First-principles data

We ran r2SCAN+D3(BJ)-ATM on Pt2Se5TaTe (Cm) and found that its density of states within about 0.4 eV of the Fermi level is 0.270 states/eV per atom. We ran vdW-DF3-opt2 on intermetallic MgAgZn (P-6m2) and found that its formation energy is -0.15 eV/atom. We ran HSE06 on Hf3MoZr2C2N4 (Amm2) and found that its volume is 11.8 Å³/atom. When intermetallic TaPtCu (P-6m2) is calculated with PBEsol, the lowest optical phonon at the zone centre (negative if imaginary) is 75.62 cm⁻¹, the resistivity from phonons at 300 K (in the basal plane) is 23.19 μΩ cm, the resistivity from phonons at 300 K (along c) is 16.55 μΩ cm, the electron-phonon coupling constant λ is 0.623 and the electrons' mean free path at 300 K is 4.528 nm. We ran PBEsol on Pt2Mo-type MoNi2 (Immm) (-1.5% biaxial strain in the (001) plane) and found that its lowest optical phonon at the zone centre (negative if imaginary) is 169.8 cm⁻¹. We ran DD-r2SCANH on Al2Se2Te (I4_1md) (pressurized to 8 GPa) and found that its calculated band gap is 3.14 eV. We ran r2SCAN on intermetallic Nb2Re3 (C2/m) (remark: without LO-TO splitting) and found that its highest zone-center phonon is 254 cm-1. When Sc3In3AlN7 (scandium indium aluminum nitride) (R3m) is calculated with r2SCAN+rVV10 (remark: doubtful: it includes the strain energy of another functional's geometry), the formation energy is -1.12 eV/atom. When strontium disulfide (SrS2) (Immm) is calculated with LDA, the formation energy is -1.52 eV/atom. In experiments on unstrained WSe2 (P63/mmc), the smallest direct gap is 1.69 eV (0 K, reflectance of the A exciton). When 2H-tungsten diselenide ([1-100]–[11-20] shear strain: +6.75%) is calculated with SOGGA, the calculated smallest direct gap is 1.553 eV. When intermetallic CaRh3Ga2 (P6/mmm) is calculated with LDA (VWN) (remark: doubtful), the density of states within about 0.2 eV of the Fermi level is 0.516 states/eV per atom. When CsYSnCl6 (cesium yttrium tin chloride) (P312) is calculated with r2SCAN+SOC, the volume is 37.9 Å³/atom. We ran MACE-MPA-0 (machine-learned potential) on NaZn2AlS4 (sodium zinc aluminum sulfide) (I-42m) and found that its volume is 21.6 Å³/atom. We ran PBEsol+DMFT on LaMnSi (lanthanum manganese silicide) (P4/nmm) and found that its largest lasting moment of a d shell in the paramagnet is 2.189 μB and its largest instantaneous moment of a d shell is 2.780 μB. We ran HSE06 on SrZn2Al2 (I4/mmm) (on the lattice of LaZn2Al2) and found that its density of states within about 0.2 eV of the Fermi level is 0.293 states/eV per atom. We ran PET-MAD-S 1.6 (machine-learned potential) on Cd3HgS2Se2 (R3m) and found that its lowest optical phonon at the zone centre (negative if imaginary) is -65.87 cm⁻¹. When intermetallic BaCuIn3 (I-4m2) is calculated with HSE06 (remark: without LO-TO splitting), the highest zone-center phonon is 163 cm-1. When GaAl3N4 (gallium aluminum nitride) (P3m1) (pressurized to 20 GPa) is calculated with r2SCAN, the lattice constant a is 3.045 Å, the lattice constant c is 9.779 Å, the density is 4.371 g/cm³, the mean distance to the nearest neighbour is 1.848 Å, the shortest distance from Ga to its first shell of neighbours is 1.875 Å and the longest distance from Ga to its first shell of neighbours is 1.915 Å. We ran SevenNet-0 (machine-learned potential) on ZrTaRh2 (P4/mmm) (remark: doubtful: it relaxed to a cell whose proportions differ from the given one's by over 8%) and found that its volume is 17.5 Å³/atom. When Bi2O7Te2 (C2/m) (-1% uniaxial deformation along [100]) is calculated with PET-MAD-S 1.6+D3(BJ) (machine-learned potential), the energy relative to the unstrained cell is 0.602 meV/atom and the uniaxial stress, positive in tension is -1.180 GPa. When Ga3AlSeTe5 (Cm) is calculated with PET-OMat-S (machine-learned potential), the shear modulus (Hill average) is 14.94 GPa, the Young's modulus (Hill average) is 36.00 GPa, the Poisson's ratio (Hill average) is 0.205, the longitudinal speed of sound in a polycrystal is 2.867 km/s, the transverse speed of sound in a polycrystal is 1.746 km/s and the elastic Debye temperature is 180.3 K. In experiments on ZnS (F-43m) at ambient pressure, the highest zone-centre phonon is 277 cm⁻¹ (Raman scattering at room temperature). We ran r2SCAN on 8H-ZnS (P63mc) (at 3 GPa) (remark: without LO-TO splitting) and found that its highest zone-center phonon is 356 cm-1. When intermetallic TiAl5 (Amm2) is calculated with HSE03, the volume is 16.1 Å³/atom. When GeS2Sr (R-3m) is calculated with HSE06 (remark: without LO-TO splitting), the highest zone-center phonon is 257 cm-1.